{"compound": "Mo₃Ru₅", "space_group": "P-6m2, No. 187", "system": "(11-20)-oriented surface, 5.5 Å film", "method": "HISS", "electronic DOS in a window of about ±0.2 eV centered on the Fermi energy [states/eV per atom]": 0.622}
{"compound": "scheelite-type CaMoO₄", "space_group": "I4₁/a, No. 88", "system": "Mo-site Cr, 1 in 4", "method": "PBEsol", "remark": "doubtful: it relaxed to a cell whose proportions differ from the given one's by over 8%", "substitution energy [eV]": 1.32}
{"compound": "CoPtGe4", "space_group": "R-3m", "system": "(11-20) surface, 6.1 Å film", "method": "r2SCAN+rVV10", "electronic DOS in a window of about ±0.2 eV centered on the Fermi energy [states/eV per atom]": 0.562}
{"compound": "Cs2IrOCl5", "space_group": "Cmcm", "system": "(001) surface, 8.6 Å film", "method": "LDA", "net spin moment [Bohr magnetons per atom]": 0.22}
{"compound": "Cs2LiFeCl6", "space_group": "Fm-3m", "system": "(110) surface, 10.6 Å film", "method": "PBEsol", "remark": "not the ground state", "ionization potential (IP) [eV]": 5.98}
{"compound": "Pd2SbTe3", "space_group": "P-3", "method": "PBEsol", "electronic DOS in a window of about ±0.4 eV centered on the Fermi energy [states/eV per atom]": 0.454}
{"compound": "Cs₂InBiI₆", "space_group": "R-3, No. 148", "system": "(10-10)-oriented surface, 5.1 Å film", "method": "HSE06", "ionization potential (IP) [eV]": 5.40}
{"compound": "Mo₄S₆TeSe", "space_group": "P1, No. 1", "method": "HSE06+D3", "enthalpy of mixing ΔH_mix from the Cm end members Mo₂S₃Te and Mo₂S₃Se [meV per atom]": 0.190}
{"compound": "CsRbAgP", "space_group": "Ama2, No. 40", "method": "PET-OMat-S+D3(BJ) (machine-learned potential)", "B_0 [GPa]": 21}
{"compound": "BaPb₂C₂O₆F₂", "space_group": "R-3m, No. 166", "system": "two-dimensional crystal, 3 layers", "method": "BEEF-vdW", "electron affinity (EA) [eV]": 1.88}
{"compound": "Mn8Co", "space_group": "I4/mmm", "method": "PET-OMat-S (machine-learned potential)", "remark": "not the ground state", "B_0 [GPa]": 98}
{"compound": "BSe", "space_group": "Fmm2", "system": "sheet, 2 layers", "method": "v2-sregTM", "remark": "doubtful", "electron effective mass [m₀]": 0.31}
{"compound": "KAg2SbSe4", "space_group": "I-42m", "method": "PBEsol", "ΔH_f [eV atom⁻¹]": -0.31}
{"compound": "Ta₄PdIr₁₁", "space_group": "P4/mmm, No. 123", "system": "middle pair", "method": "HSE06", "electronic DOS in a window of about ±0.4 eV centered on the Fermi energy [states/eV per atom]": 0.275}
{"compound": "Ti₃Sb", "space_group": "I4/mcm, No. 140", "method": "PBEsol", "volume per atom [A^3/atom]": 17.6, "measured": "Ti3Sb (Pm-3n): volume 17.76 Å³/atom (diffraction)"}
{"compound": "ZrVSi2O7", "space_group": "C2", "system": "neutral Zr interstitial, 33-atom cell", "method": "PBEsol+DMFT", "maximum long-time d-shell magnetic moment in the paramagnetic phase [μB]": 2.933, "maximum equal-time d-shell moment [μB]": 3.003}